{"formula": "SnCd2S2Se", "sg": "I4mm", "xc": "revTPSS", "DOS near E_F (about ±0.2 eV) [states/eV per atom]": 0.134}
{"formula": "Mg1 Se8 W5", "sg": "F-43m", "xc": "PET-OMat-S (machine-learned potential)", "softest optical mode frequency at q = 0 (negative if unstable) [cm⁻¹]": 62.81}
{"formula": "Pb2Zr3O8", "sg": "C2/m", "xc": "SevenNet-l3i5 (machine-learned potential)", "softest optical mode frequency at q = 0 (negative if unstable) [cm⁻¹]": 63.17}
{"formula": "D019 Ni3Sn", "xc": "OFR2", "DOS near E_F (about ±0.2 eV) [states/eV per atom]": 0.621}
{"formula": "cubic Li2S", "xc": "r²SCAN", "bulk modulus B [GPa]": 41, "measured": "bulk modulus = 52 GPa"}
{"formula": "L10 NbIr", "case": "+2% uniaxial strain along [001]", "xc": "r²SCAN", "V/N [Å³ per atom]": 16.0, "measured": "unstrained NbIr (P4/mmm): volume = 15.66 Å³/atom (diffraction)"}
{"formula": "MnNi6Zn", "sg": "P4/mmm", "xc": "N12", "DOS near E_F (about ±0.2 eV) [states/eV per atom]": 1.097, "spin polarization ratio near the Fermi energy [%]": -17.70, "maximum local spin moment [μB]": 2.953, "spin-orbit-induced magnetic anisotropy energy (positive for an easy axis) [meV per atom]": 0.017, "E_MCA/V (easy axis positive) [MJ/m³]": 0.259, "μ_orb of the most magnetic element [μB]": 0.015}
{"formula": "O2 Y2 Zr1", "sg": "I4/mmm", "xc": "r²SCAN", "remark": "without LO-TO splitting", "top zone-centre optical mode [cm⁻¹]": 570}